DFT results

LaTaO4 (C2/c) by DFT-r2SCAN -> volume 14 Å³ per atom [expt.: LaTaO4 (Cmc21): volume 13.70 Å³/atom (diffraction)]
NOF3 (P21/c), (001)-oriented surface by r2SCAN+rVV10 -> surface energy 0.1 J/m²
BiAl2S4 (P4/nnc) by DFT-HSE06 -> theoretical least direct gap 3.46 eV
RbRh5S8 (C2/m), temperature: 600, bands: hse06, carriers: holes, doping: 19 by AMSET without the carriers' screening of phonons (r2SCAN's bands fitted to HSE06's, with spin-orbit coupling) -> Seebeck coefficient with 10¹⁹ holes per cm³ at 600 K by AMSET 490 μV/K, peak power factor with holes at 600 K by AMSET 13.3 μW/(cm K²), peak power factor with holes at 600 K by AMSET along the best axis 24.2 μW/(cm K²), ratio of the best axis's peak power factor with holes at 600 K by AMSET to the worst axis's at that doping 6.7, peak figure of merit with holes at 600 K for an assumed lattice 0.61
BaSnF6 (R-3) by DFT-r2SCAN -> volume 15 Å³ per atom
Ni2IrPt2 (C2/m) by r2SCAN+rVV10 -> volume 13 Å³ per atom
Ge2As3P (Pmm2) by DFT-HSE06 -> volume 26 Å³ per atom
MgBeGe2As4 (I-4) by DFT-r2SCAN -> volume 22 Å³ per atom
TlBaSn2O6 (Fm-3m) by r2SCAN+rVV10 -> energy of formation -1.9 eV per atom
Bi2MnTiO6 (P21) by DFT-r2SCAN -> shear modulus 33 GPa, Young's modulus 83 GPa
ZnGe2F6 (P-3), (0001)-oriented surface by DFT-r2SCAN -> surface energy 0.0 J/m²
cubic perovskite KBiO3, (110)-oriented surface by DFT-r2SCAN -> work function 6.9 eV
Na2LiCa3Mg3Sb2PTe3 (P31m) by DFT-r2SCAN -> density 3.59 g/cm³, cohesive energy 3.17 eV/atom
VF4 (P21/c) by r2SCAN+U+rVV10 -> bulk modulus 29 GPa
B8 BeSe by DFT-HSE06 -> theoretical band gap 1.1 eV [expt.: BeSe (F-43m): band gap 4.2 eV]
Bi2SeS2 (Pnma) by DFT-r2SCAN -> net moment 0.0 μB per atom
LuScSbTe (Pmma), spin-orbit: if heavy by the bands' velocities (r2SCAN, with PBEsol's spin-orbit correction) -> plasma energy in r2SCAN, with any correction for spin-orbit coupling 3.15 eV
Mg6Se7 (P-3m1), temperature: 300 by r2SCAN+rVV10 -> lattice thermal conductivity along c at 300 K by the Boltzmann equation in r2SCAN 1.68 W/(m K)
LiNb3O5F6 (C2/c) by r2SCANh -> energy of formation -3.2 eV per atom
CuMg4O5 (C2/m) by r2SCAN+U+rVV10 -> energy of formation -2.6 eV per atom
B2O3 (Cc), (10-1)-oriented surface by DFT-r2SCAN -> surface energy 0.6 J/m² [expt.: B2O3 (phase not stated): mean surface energy 0.096 J/m² (solid)]
NaSrP (P-62m) by r2SCAN+rVV10 (remark: without LO-TO splitting) -> top optical phonon 252 cm⁻¹
BaLaAlO4 (P212121), temperature: 600 by Boltzmann equation in PET-MAD, on a structure that the potential relaxed and DFT didn't -> share of the lattice thermal conductivity that is tunnelling between modes at 600 K by the Boltzmann equation in a learned potential 42.23 %, share of the heat-carrying phonons' scattering that is by four-phonon collisions at 600 K by the Boltzmann equation in a learned potential 8.7 %, free path beyond which half of the heat is carried at 600 K by the Boltzmann equation in a learned potential 7.0 nm, lattice thermal conductivity along a at 600 K by the Boltzmann equation in a learned potential 1.30 W/(m K), lattice thermal conductivity along b at 600 K by the Boltzmann equation in a learned potential 1.34 W/(m K), lattice thermal conductivity along c at 600 K by the Boltzmann equation in a learned potential 1.18 W/(m K)
RbCuO (I4/mmm), temperature: 300 by DFT-HSE06 -> lattice thermal conductivity along c at 300 K by the Boltzmann equation in HSE06 1.49 W/(m K)